BaCu (Cmcm) by optB88-vdW → DOS within ~0.2 eV of EF 0.749 states/eV per atom, average vF 4.132 10⁵ m/s
SnGeSi4 (P3m1), +0.8% uniaxial strain parallel to [0001] by PET-MAD-S 1.6 (machine-learned potential) → cell volume per atom 22.9 Å3/atom
W3V (P4/mmm) by PBEsol (remark: doubtful) → DOS within ~0.2 eV of EF 0.394 states/eV per atom
GaAlN2 (P4/nmm), external pressure of 8 GPa by rVV10 → cell volume per atom 9.0 Å3/atom
Ga4AlP2Bi3 (Cm) by r2SCAN → DOS within ~0.4 eV of EF 0.041 states/eV per atom, highest Γ-point phonon frequency of the simulation cell 396.5 cm⁻¹
Ra2ZrSnO6 (Fm-3m) by MS0 → cell volume per atom 14.9 Å3/atom
Cu2ScAlSe4 (I-42m) by PBEsol (remark: doubtful) → static dielectric constant κ 11.2
TaNb2P3 (Imm2) by SevenNet-l3i5+D3(BJ) (machine-learned potential) → E_form -1.06 eV/atom
SrMg2Pd (R3m) by HSE06 → DOS within ~0.2 eV of EF 0.504 states/eV per atom, average vF 6.882 10⁵ m/s
MgZrRu4 (F-43m), +3% biaxial strain in the (001) plane by r2SCAN+D3(BJ)-ATM → DOS within ~0.2 eV of EF 1.031 states/eV per atom, E_strained − E_unstrained 12.20 meV per atom, mean in-plane stress σ∥ (positive = tensile) 4.355 GPa
ZrSi3CGe3 (Amm2) by HSE06 → theoretical VBM–CBM gap 0.00 eV
TiTa4 (R-3m), -1.2% biaxial strain parallel to (0001) by LDA → DOS within ~0.2 eV of EF 1.531 states/eV per atom, E_strained − E_unstrained 4.298 meV per atom, mean in-plane stress σ∥ (positive = tensile) -3.215 GPa
SrAg2InGe (Imm2) by PBEsol (remark: without LO-TO splitting) → highest-frequency Γ mode without LO–TO splitting 206 cm⁻¹
beryllium sulfide (P42/mnm) by SCAN → cell volume per atom 15.1 Å3/atom
SnB2ZrS3O3 (P1) by r2SCAN → electron effective mass 1.83 m0
GaAl4BP6 (Cm) by r2SCAN → hole conductivity effective mass (directional harmonic mean) 0.392 m0
bridgmanite (magnesium metasilicate) (Pnma) by r2SCAN → minimum optical phonon frequency ω_min at the Γ point (imaginary modes negative) 180.5 cm⁻¹, average ε∞ 3.183, orientationally averaged refractive index in the long-wavelength limit 1.784 [experiment: refractive index 1.724 (orthorhombic perovskite, single crystal, at 589 nm, middle principal value); MgSiO3 (Pbca): electronic permittivity 2.66 (along c, 60 K, polarised infrared reflectance)]
SrCuSeF (P4/nmm), using the SrCuSF cell parameters by r2SCAN (remark: without LO-TO splitting) → highest-frequency Γ mode without LO–TO splitting 343 cm⁻¹
Cr2InB (P63/mmc) by PBEsol → cell volume per atom 12.6 Å3/atom
Mg3Zn2S3Se2 (Cm) by r2SCAN → E_form -1.30 eV/atom
Bi2O2ClI (P4mm) by PBEsol → E_form -1.24 eV/atom
FrK4Br5 (Immm), +2.4% uniaxial strain parallel to [010] by HSEsol → theoretical Eg^dir 5.148 eV
BaSrHfPtO6 (Cm) by HSE06 (remark: doubtful: it includes the strain energy of another functional's geometry) → excess enthalpy over a mechanical mixture of C2/m Sr2HfPtO6 and C2/m Ba2HfPtO6 9.660 meV per atom
HfVWSi6 (Fmm2) by r2SCAN → mass per unit volume 7.663 g/cm3, mean nearest-neighbour distance 2.573 Å, a-axis lattice constant 4.590 Å, b-axis lattice constant 8.034 Å, length of lattice vector c 13.68 Å, mean distance d_avg of the 10 nearest atoms from the Hf site 2.680 Å
In2Ga2AlAs5 (R3m) by LDA → E_form -0.29 eV/atom
VSiC2 (R3m) by HSE06 (remark: doubtful: it includes the strain energy of another functional's geometry) → E_form 0.03 eV/atom
Sn3WS2Se3 (P3m1) by r2SCAN+rVV10 → E_form -0.22 eV/atom
BeGaAlTe4 (I-4), +1.6% biaxial strain in the (001) plane by HSE06 → theoretical VBM–CBM gap 1.81 eV
MoAl4 (I4/m) by vdW-DF2 → DOS within ~0.2 eV of EF 0.510 states/eV per atom
Hf2TeSe (Pc) by SCAN → cell volume per atom 21.0 Å3/atom
Y4PAsBiSb (P2/m) by PBEsol → theoretical VBM–CBM gap 0.00 eV
WNi2 (Immm), +2% biaxial strain in the (001) plane, other dimensions held by r2SCAN → DOS within ~0.2 eV of EF 0.587 states/eV per atom, average vF 4.321 10⁵ m/s, E_strained − E_unstrained 18.55 meV per atom, mean in-plane stress σ∥ (positive = tensile) 11.65 GPa